| Crystal | Symmetry | System | Theory | Volume [Å³ per atom] | experiment |
|---|---|---|---|---|---|
| cubic KOs2S6 | Fd-3m | 4 GPa | PET-OMat-S (machine-learned potential) | 23 | - |
| Zn2As2O7 | C2/m | +1% biaxial strain in the (010) plane | DFT-r2SCAN | 12 | unstrained Zn2As2O7 (C2/c): volume 12.13 Å³/atom (240 K, diffraction) |